compound; symmetry; case; functional; remark; highest phonon wavenumber at q = 0 (without LO–TO splitting) [cm-1]; experiment
SiO2; P6322; -1.2% biaxial strain in the (0001) plane; Tersoff (force field); without LO-TO splitting; 1246; unstrained SiO2 (rutile (stishovite), P42/mnm): highest zone-centre phonon = 967 cm⁻¹ (Raman scattering)